First-principles data

| formula | symmetry | case | method | remark | net magnetic moment μ [μB/atom] | observed |
|---|---|---|---|---|---|---|
| FeNiCdZn | Pmm2 | biaxial ε<sub>∥</sub> = +1.2%, (001) plane | PBE | - | 0.75 | - |
| rock-salt chromium nitride | Fm-3m | - | LDA (VWN) | not the ground state | 0.74 | - |
| MnAl<sub>2</sub>Te<sub>4</sub> | I-42m | - | PBE+U | - | 0.00 | - |
| Mn<sub>3</sub>ZnN | Pm-3m | biaxial ε<sub>∥</sub> = -3%, (001) plane | PBE | - | 0.72 | - |
| CoRh | P2<sub>1</sub>/m | in the unit cell of CoFe | PBE | - | 0.83 | - |
| WReS<sub>4</sub> | P-6m2 | - | rev-vdW-DF2 | - | 0.08 | - |
| CoHfF<sub>6</sub> | Fm-3m | - | PBEsol | - | 0.38 | - |
| KNaNiF<sub>4</sub> | Fmm2 | external pressure of 2.5 GPa | r²SCAN | - | 0.00 | - |
| Co<sub>6</sub>CuSn<sub>4</sub> | R-3m | - | PBE | - | 0.00 | - |
| NiBi<sub>2</sub>HfO<sub>6</sub> | R3 | - | PBEsol0 | - | 0.20 | - |
| full-Heusler Co<sub>2</sub>MnSi | - | +6.75% [110]/[001] shear strain | r²SCAN | - | 1.25 | unstrained Co2MnSi (L2_1 full Heusler, Fm-3m): saturation moment per atom = 1.268 μB (4 K, neutron diffraction) |
| alpha-iron | - | - | rVV10 | - | 2.11 | saturation moment per atom = 2.22 μB (bulk) |
| antiperovskite Fe<sub>3</sub>RhN | - | biaxial ε<sub>∥</sub> = +0.5%, (001) plane | r²SCAN | - | 1.92 | unstrained Fe3RhN (Pm-3m): saturation moment per atom = 1.66 μB (powder, saturation magnetisation) |
| fluorite-type chromium dihydride | - | in the unit cell of VH<sub>2</sub> | PBE | doubtful | 0.38 | - |
| W<sub>3</sub>MnCo<sub>4</sub>P<sub>4</sub> | Pm | ε<sub>biax</sub> = +1.6% in the (010) plane, all other strains zero | PBEsol | - | 0.32 | - |
| NbMn<sub>2</sub>Al | Fm-3m | in the unit cell of VMn<sub>2</sub>Al | PBE | - | 0.49 | - |
| La2MnFeO6 | R-3 | - | rSCAN | not the ground state | 0.10 | - |
| Rb<sub>2</sub>NaGdCl<sub>6</sub> | Fm-3m | - | PBE+U | - | 0.70 | - |
| MoCoSi | F-43m | biaxial ε<sub>∥</sub> = -2%, (001) plane | PBE | - | 0.23 | - |
| cerium hexaboride | Pm-3m | - | revPBE | - | 0.10 | - |
| Ba2TiRuO6 | P4/mmm | -3% biaxial strain in the (001) plane | PBEsol | - | 0.00 | - |
| rutile iron(II) fluoride | P4<sub>2</sub>/mnm | +1% strain applied along the [001] axis | r²SCAN0 | - | 0.00 | FeF2 (amorphous): saturation moment per atom = 1.3 μB (film, approximate; saturated at high field, below 21 K, magnetization) |
| NaGdSSe | R3m | - | PBE | - | 1.75 | - |
| HfVO<sub>4</sub> | R-3m | - | r²SCAN | - | 0.17 | - |